Simulation summary

* stishovite (SiO2) in P42/mnm, (001) surface, 8.0 Å film: r2SCAN+D3(BJ) calculated band gap 3.48 eV; vs experiment: bulk SiO2 (P42/mnm): optical gap = 8.75 eV (single crystal, 290 K, optical absorption threshold)
* InGaSSe in P-3m1, trigonal, sheet, 3 layers thick: HSEsol (remark: doubtful) ionization energy 6.28 eV
* Sb2Te3(010) in Immm, orthorhombic, 9.4 Å thick: PBEsol mean distance to the nearest neighbour 2.995 Å, distance between the film's outermost nuclei 6.073 Å, shortest distance between two atoms 2.942 Å
* In3GaTe4(100) in I-42m, tetragonal, 8.2 Å thick: LDA calculated band gap 0.36 eV
* In2AlP3(100) in I-4m2, tetragonal, 8.1 Å thick: HSE06@PBE ionization energy 5.76 eV
* GeBiSbTe4 in P2/m: rev-vdW-DF2 mean spacing of the layers 13.76 Å
* LaNiBN(001) in P4/nmm, tetragonal, 14.7 Å thick: r2SCAN density of states within about 0.2 eV of the Fermi level 0.522 states/eV per atom
* Gd2O3, (0001) film, approximately 12 Å thick, with Se on the outermost O sites: PBEsol net moment 2.80 μB/atom